DFT results

Hf3B4N in R-3m
functional: DFT (r2SCAN)
cell volume per atom: 10.3 Å3/atom

hexagonal MoN2 in No. 187
functional: DFT (r2SCAN)
cell volume per atom: 9.4 Å3/atom

Na2B14P2O5N14H2 in P-1
functional: r2SCAN+rVV10
cell volume per atom: 10.4 Å3/atom

tetragonal FeLaSi3 in No. 107
functional: DFT (r2SCAN)
cell volume per atom: 16.9 Å3/atom

calcium ferrite-type Al2CaO4 in No. 62
functional: DFT (r2SCAN)
cell volume per atom: 9.4 Å3/atom
experiment: Al2CaO4 (P21/c): volume = 12.73 Å³/atom (diffraction)

trigonal C2NO2Tm6 in No. 164
functional: DFT (r2SCAN)
cell volume per atom: 15.7 Å3/atom

orthorhombic CrO4V in No. 30
functional: r2SCAN+U
cell volume per atom: 9.8 Å3/atom
experiment: CrO4V (Cmcm): volume = 11.38 Å³/atom (diffraction)

orthorhombic FeSc3 in No. 63
functional: DFT (r2SCAN)
cell volume per atom: 20.8 Å3/atom

rhombohedral B4MgN2OSc4 in No. 166, spin polarisation off
functional: DFT (r2SCAN)
cell volume per atom: 10.9 Å3/atom

tetragonal CsGa5Sb6 in No. 134
functional: r2SCAN+rVV10
cell volume per atom: 31.4 Å3/atom

monoclinic Mo8Si15 in No. 12
functional: DFT (r2SCAN)
cell volume per atom: 13.4 Å3/atom

TaW4Si9P in I4mm
functional: DFT (r2SCAN)
cell volume per atom: 13.6 Å3/atom